First-principles data

Formula & Space group & Case & lab value & Theory & Remark & Result \\
\hline
MnZn$_{3}$ & #221 & using the MnNi$_{3}$ cell parameters & unstrained MnZn3 (α): ordered moment 2.5 μB (for Mn, neutron diffraction) & DFT-r2SCAN & - & density of states within about 0.2 eV of the Fermi level 0.409 states/eV per atom; mean Fermi velocity 5.913 10⁵ m/s; spin polarisation near the Fermi level -8.38 %; largest spin moment on one atom 2.671 μB \\
Ca$_{3}$Ag$_{3}$P$_{2}$As & #174 & uniaxial [1$\bar{1}$00] strain of -2% & - & DFT-PBEsol & - & mean transverse strain 0.526 % \\
InAl$_{2}$Sb$_{3}$ & #8 & ordered Cm structure with 50% unlike-atom pairs & - & DFT-PBE & - & formation energy -0.1 eV per atom \\
BaSr$_{2}$Ti$_{3}$O$_{9}$ & #164 & - & - & SevenNet-0 (machine-learned potential) & - & shear modulus (Hill average) 98.15 GPa; Young's modulus (Hill average) 245.4 GPa; elastic constant C11 297.3 GPa; elastic constant C12 98.51 GPa; elastic constant C13 96.75 GPa; elastic constant C33 296.5 GPa \\
bridgmanite (magnesium metasilicate) & - & uniaxial [100] strain of -0.75% & - & mBJ & - & hole mass (harmonic mean over directions) 1.786 m_e \\
Ba$_{2}$Cu$_{3}$O$_{4}$Cl$_{2}$ & #139 & - & volume 19.10 Å³/atom (diffraction) & DFT-PBEsol & - & volume 19 Å³ per atom \\
ordered Cd$_{0.25}$Zn$_{0.75}$O & - & 2D sheet & - & HSE06@PBE & doubtful & electron affinity 4.1 eV \\
VFeC & #156 & - & - & MACE-MPA-0 (machine-learned potential) & - & volume 10 Å³ per atom \\
half-Heusler TiCoSb & F-43m & at 6 GPa & - & rev-vdW-DF2 & - & lowest optical phonon at the zone centre (negative if imaginary) 245.4 cm⁻¹ \\
ordered Ga$_{0.5}$Al$_{0.5}$Sb & #115 & - & - & HSEsol & - & calculated band gap 1.4 eV \\
beta-gallium(II) sulfide & - & - & highest zone-centre phonon 359 cm⁻¹ (layered hexagonal, Raman spectroscopy) & PBE+D3(BJ) & without LO-TO splitting & highest zone-center phonon 368 cm⁻¹ \\
rhombohedral aluminum carbide & - & (0001) biaxial strain, ε = -0.8% & - & HSE06@PBE & - & calculated smallest direct gap 3.016 eV \\